thomsenolite (NaCaAlF6·H2O): calculated and measured properties

Density: calculated: r²SCAN 3.02 g/cm³ | expt.: 2.981 g/cm³ (thomsenolite, 298 K)
Volume: calculated: r²SCAN 10.18 Å³/atom | expt.: 10.29 Å³/atom (diffraction)